First-principles data

TiSi3O8 (P2/m) (+1% biaxial strain in the (001) plane) was studied in DFT (r2SCAN), where its lattice constant a equals 4.328 Å, its lattice constant b equals 2.759 Å, its lattice constant c equals 8.569 Å, its density equals 4.221 g/cm³, its mean distance to the nearest neighbour equals 1.805 Å and its shortest distance from O to its first shell of neighbours equals 1.781 Å.
Within r2SCAN+D3(BJ), Hf2VS2Se4 (P-3m1, trigonal) (-0.8% strain applied along the [0001] axis) is found to have a mean transverse strain of 0.065 %.
Within DFT-PBEsol, Cd2SeTe (P3m1, trigonal) is found to have a formation energy of -0.44 eV per atom.
beta-gallium selenide (P63/mmc, hexagonal) (+1% [0001] uniaxial strain, lateral dimensions fixed) was studied in rev-vdW-DF2, where its median energy of the optical transitions equals 4.317 eV, its energy relative to the unstrained cell equals 0.114 meV/atom and its uniaxial stress, positive in tension equals 0.313 GPa.
Y3Ru2Al (P4/mmm, tetragonal) was studied in PET-OMat-S (machine-learned potential), where its formation energy equals -0.37 eV per atom.
Within rev-vdW-DF2, As4Te3S3 (Cm, monoclinic) (under biaxial strain of +2.4% in the (001) plane, other dimensions fixed) is found to have an electron effective mass of 0.22 electron masses.
Hf3TiTa4Si4 (Amm2, orthorhombic) (-3% strain applied along the [010] axis) was studied in HSEsol, where its density of states within about 0.4 eV of the Fermi level equals 0.354 states/eV per atom.
Within HSE06@PBE, MgCdZn2O4 (Pm, monoclinic) (biaxially strained by +1% in the (010) plane) is found to have a calculated band gap of 2.37 eV.
Within PET-MAD-S 1.6 (machine-learned potential), YRuIr (Imma, orthorhombic) is found to have a lowest optical phonon at the zone centre (negative if imaginary) of 59.62 cm⁻¹.
Rb2CoF6 (Fm-3m) (-1.2% uniaxial strain along [001]) was studied in r2SCAN+rVV10, where its volume equals 16.2 Å³ per atom. Measurements on unstrained Rb2CoF6 (Fm-3m) find a volume of 16.82 Å³/atom (diffraction).
Sr3LaRuZnO8 (Amm2, orthorhombic) (biaxially strained by +1.6% in the (100) plane) was studied in hybrid DFT (HSE06), where its largest spin moment on one atom equals 2.117 μB.
Ti3MoSi4C8 (R3m, rhombohedral) (under 1.5 GPa pressure) was studied in DFT-PBEsol, where its volume equals 11.4 Å³ per atom.
MgHg2ZnTe4 (P3m1) was studied in DFT (r2SCAN), where its hole mass (harmonic mean over directions) equals 0.148 m_e.
C5H8N4O4 (Cc) (at 4 GPa) was studied in DFT (LDA), where its calculated smallest direct gap equals 2.936 eV.
InNi4Ga3 (R-3m, rhombohedral) was studied in r2SCAN+rVV10, where its density of states within about 0.2 eV of the Fermi level equals 0.431 states/eV per atom.
Within HSEsol, NiGeF4 (Pmn21, orthorhombic) is found to have a magnetic moment of 0.33 μB per atom.
Within HSEsol, Sn3GeSi2 (C222, orthorhombic) (remark: doubtful: it includes the strain energy of another functional's geometry) is found to have an energy relative to the I-4m2 order of -0.084 meV/atom.
Within DFT (r2SCAN), La6AsP4Bi (C2/m) is found to have a volume of 29.6 Å³ per atom.
NpPt (Cmcm) (+1% biaxial strain in the (001) plane) was studied in DFT-PBEsol, where its longest distance from Pt to its first shell of neighbours equals 3.101 Å and its strain normal to the (001) plane equals -1.484 %.
Within LAK, WIrO4 (Cmmm, orthorhombic) (biaxially strained by -0.5% in the (100) plane) is found to have a density of states within about 0.2 eV of the Fermi level of 0.223 states/eV per atom.
Within PET-OMAD-S (machine-learned potential), ZnWSe4 (P21212, orthorhombic) is found to have an energy relative to the P2/c order of -19.89 meV/atom.
Within hybrid DFT (HSE06), RuSb4 (C2221, orthorhombic) is found to have a calculated band gap of 0.79 eV.
In2O (Fd-3m) was studied in hybrid DFT (HSE06), where its calculated band gap equals 0.98 eV.
Within HSE06+D3(BJ), C2N2Se (Pbca, orthorhombic) (cell parameters taken from C2N2S) is found to have a calculated band gap of 4.47 eV.
InGa4P4Sb (Imm2) was studied in PET-MAD-S 1.6+D3(BJ) (machine-learned potential), where its volume equals 22.3 Å³ per atom.
MgMnCoPt (P-42m, tetragonal) was studied in DFT-PBEsol, where its density of states within about 0.4 eV of the Fermi level equals 0.813 states/eV per atom, its spin polarisation near the Fermi level equals 19.55 % and its energy relative to the F-43m order equals 15.55 meV/atom.
BSe (R-3m) (at 4 GPa) was studied in HSE03, where its calculated smallest direct gap equals 3.618 eV and its hole mass (harmonic mean over directions) equals 0.440 m_e.
Ag2CuPO4 (P1, triclinic) (+0.8% strain applied along the [001] axis) was studied in hybrid DFT (HSE06), where its calculated band gap equals 1.71 eV.
Within DFT (r2SCAN), CdZn3O4 (P-4m2, tetragonal) (biaxially strained by -2.25% in the (001) plane) is found to have a volume of 12.7 Å³ per atom.
KGeBi (P63mc) was studied in hybrid DFT (HSE06) (remark: doubtful: it includes the strain energy of another functional's geometry), where its formation energy equals -0.19 eV per atom.
Hf3Cr2C2N3 (I4mm, tetragonal) was studied in hybrid DFT (HSE06), where its calculated band gap equals 0.00 eV.
Within DFT (r2SCAN), FeNiAl2 (P4/mmm, tetragonal) is found to have a volume of 11.6 Å³ per atom.